Calculated properties

| formula | symmetry | case | method | result | expt. |
|---|---|---|---|---|---|
| rhombohedral SnSb2O4 | R-3m | at 2 GPa | PBE+D3(BJ) | cell length a 3.524 Å; c-axis length 30.03 Å; theoretical density 6.575 g cm⁻³; average nearest-neighbour interatomic distance 2.326 Å; shortest O nearest-neighbour distance 2.210 Å; maximum first-shell O–neighbour separation r_max 2.577 Å | - |
| hexagonal CoMoW3Zr9 | P6_3/mmc | - | DFT-PBE | cell length a 8.803 Å; c-axis length 8.457 Å | - |
| NaSr3VO6 | R-3c | - | PBE+U | cell length a 9.647 Å; c-axis length 11.56 Å | - |
| NbWMo5 | Fmm2 | +0.8% uniaxial strain along [001] | DFT-PBEsol | cell length a 3.141 Å; b lattice parameter 4.440 Å; c-axis length 31.47 Å; theoretical density 11.45 g cm⁻³; average nearest-neighbour interatomic distance 2.715 Å; shortest W nearest-neighbour distance 2.719 Å | - |
| tetragonal IrO2 | P4_2/mnm | - | DFT-PBEsol | cell length a 4.467 Å; c-axis length 3.151 Å; theoretical density 11.84 g cm⁻³; average nearest-neighbour interatomic distance 1.951 Å | a = 4.49, c = 3.14 Å (rutile), density 11.7 g/cm³ |
| orthorhombic CrVW2N4 | Pmm2 | -1% uniaxial strain along [100] | DFT-PBE | cell length a 2.777 Å; b lattice parameter 11.11 Å; c-axis length 4.851 Å; theoretical density 11.69 g cm⁻³; average nearest-neighbour interatomic distance 2.107 Å; shortest N nearest-neighbour distance 2.073 Å | - |
| akimotoite (MgSiO3) | - | -1% uniaxial strain along [0001] | DFT-PBEsol | cell length a 4.753 Å; c-axis length 13.45 Å; theoretical density 3.800 g cm⁻³; average nearest-neighbour interatomic distance 1.815 Å; shortest Si nearest-neighbour distance 1.770 Å; maximum first-shell Si–neighbour separation r_max 1.832 Å | unstrained MgSiO3 (ilmenite, R-3): a = 4.72, c = 13.52 Å, density 3.807 g/cm³ (298 K) |
| cubic Co2Zr | Fd-3m | - | DFT-PBEsol | cell length a 6.809 Å; theoretical density 8.800 g cm⁻³; average nearest-neighbour interatomic distance 2.546 Å; shortest Zr nearest-neighbour distance 2.823 Å; maximum first-shell Zr–neighbour separation r_max 2.948 Å | a = 6.954 Å (MgCu2 type (C15), X-ray diffraction), density 8.46 g/cm³ |
| trigonal Mg4S2SeTe | P3m1 | -3% biaxial strain in the (0001) plane | DFT-PBE | cell length a 4.089 Å; c-axis length 14.13 Å; theoretical density 2.986 g cm⁻³; average nearest-neighbour interatomic distance 2.507 Å; shortest Te nearest-neighbour distance 2.695 Å; maximum first-shell Te–neighbour separation r_max 2.792 Å | - |
| tetragonal ZnLiPS4 | I-4 | - | DFT-PBEsol | cell length a 5.723 Å; c-axis length 8.891 Å; theoretical density 2.640 g cm⁻³; average nearest-neighbour interatomic distance 2.143 Å; shortest P nearest-neighbour distance 2.053 Å; maximum first-shell P–neighbour separation r_max 2.053 Å | a = 5.738, c = 8.914 Å (diffraction) |
| monoclinic Ta2Cr2Mg2O9 | C2/c | - | PBE+U | cell length a 9.138 Å; b lattice parameter 5.275 Å; c-axis length 14.58 Å; β (conventional cell) 93.90 deg | - |
| Sm2Y6Fe5C12 | C2/m | - | DFT-PBE | cell length a 27.54 Å; b lattice parameter 3.621 Å; c-axis length 7.293 Å; β (conventional cell) 91.60 deg | - |
| monoclinic VTi3Si4 | Pm | at 10 GPa | DFT-PBEsol | cell length a 4.838 Å; b lattice parameter 3.558 Å; c-axis length 6.194 Å; theoretical density 4.781 g cm⁻³; average nearest-neighbour interatomic distance 2.407 Å; shortest Ti nearest-neighbour distance 2.459 Å | - |
| orthorhombic Co3Y2P4 | Ibam | - | DFT-PBE | cell length a 9.315 Å; b lattice parameter 10.88 Å; c-axis length 5.372 Å | - |
| tetragonal Sn2Cd3Se2Te3 | I4mm | at 2 GPa | DFT-PBE | cell length a 4.263 Å; c-axis length 30.04 Å; theoretical density 6.785 g cm⁻³; average nearest-neighbour interatomic distance 2.913 Å; Cd-site bond length averaged over the 6 nearest neighbours 3.004 Å | - |
| monoclinic ZnCdPb6Se8 | P2/m | - | DFT-PBE | cell length a 7.336 Å; b lattice parameter 4.349 Å; c-axis length 14.29 Å; theoretical density 7.626 g cm⁻³; average nearest-neighbour interatomic distance 2.867 Å; β (conventional cell) 101.4 deg | - |